Computed values

alpha-CoI2 by rev-vdW-DF2 (remark: in its own antiferromagnetic order) -> net magnetization 0.0 Bohr magnetons per atom
CdNa2Ge2Se6 [Cc] by revPBE (remark: it relaxed far from the starting structure) -> formation energy per atom -0.6 eV/atom
RbPb2Br5 [I4/mcm] by r2SCAN, corrected for spin-orbit coupling -> formation energy per atom -1.3 eV/atom
thenardite (Na2SO4) by HSEsol -> computed smallest valence-to-conduction band separation at the same k-point 7.12 eV
pyrite-type RuS2 [Pa-3], on the r2SCAN structure by HISS -> computed smallest valence-to-conduction band separation at the same k-point 2.52 eV [measured: smallest direct gap = 1.85 eV]
orthorhombic GaLaO3 by revPBE+D3 (remark: of the electrons alone, at long wavelengths) -> refraction index 2.24, refractive index anisotropy (Δn) 0.0321
sulvanite (VCu3S4) by revPBE -> highest zone-centre mode frequency (LO/TO splitting included) 438 1/cm
GaBa2Se4 [P21/c] by rVV10 -> formation energy per atom -1.4 eV/atom
Mn2BaP2 [I4/mmm] by r2SCANh -> computed electronic band gap 1.1 eV
Cu2BaGeS4 [P3121], on the r2SCAN structure by DD-RSH-CAM with spin-orbit coupling -> computed electronic band gap 3.1 eV [measured: band gap = 2.47 eV (powder)]
calcite-type FeBO3 by r2SCAN+D3 (remark: D3 may have made this false; without LO-TO splitting) -> maximum zone-center phonon frequency (no LO-TO splitting) 1216 1/cm
BiNbO4 [Pnna] by HSE06 hybrid DFT -> lattice parameter a 5.707 Å, cell length b 11.725 Å, unit-cell parameter c 5.015 Å [measured: a = 5.683, b = 11.717, c = 4.985 Å (diffraction, on the paper's own axes)]
C54 TiSi2 by DFT (PBEsol) -> elastic stiffness constant C33 427 GPa, elastic stiffness constant C44 74.9 GPa, elastic stiffness constant C66 123 GPa
o-MnTbO3 by r2SCAN meta-GGA -> lattice parameter a 5.836 Å, cell length b 7.371 Å, unit-cell parameter c 5.272 Å [measured: a = 5.302, b = 5.856, c = 7.401 Å (orthorhombic distorted perovskite, single crystal, 300 K, Pbnm setting, diffraction, on the paper's own axes)]
gamma-Ge3N4 [Fd-3m] by B3LYP -> bulk elastic modulus 231 GPa [measured: bulk modulus = 295 GPa (powder, high-pressure equation of state)]
L21 InMnNi2 by revTPSS -> formation energy per atom -0.1 eV/atom [measured: formation enthalpy = -98 kJ/mol (give or take 0.021, by direct reaction calorimetry)]
AlScO3 perovskite [Pnma] by r2SCAN+D3 -> formation energy per atom -3.6 eV/atom
TaNi3 [P21/m] by MS2 -> site-resolved spin magnetic moment of Ni 0.00 μ_B
beta-MoMgO4 by DFT (PBE) -> volume 14 Å³/atom [measured: volume = 13.23 Å³/atom (293 K, diffraction)]
full-Heusler SnTiRu2 by r2SCAN+D4 -> volume 15 Å³/atom
AlV2C MAX phase [P63/mmc] by PBEsol, Reuss's bound at 300 K, on the crystal relaxed again in that -> bulk elastic modulus 177 GPa [measured: bulk modulus = 152 GPa (sound velocities)]
C15 Co2Zr [Fd-3m] by HSEsol -> site-resolved spin magnetic moment of Zr 0.38 μ_B, site-resolved spin magnetic moment of Co 2.00 μ_B
InSb by AM05 -> lattice parameter a 6.539 Å [measured: a = 6.474 Å (zincblende, 298 K)]
Cu2O(SO4) [C2/m] by rev-vdW-DF2 -> lattice parameter a 9.362 Å, cell length b 6.361 Å, unit-cell parameter c 7.691 Å, lattice angle β 122.33 ° [measured: a = 9.37, b = 6.319, c = 7.639 Å (on the paper's own axes)]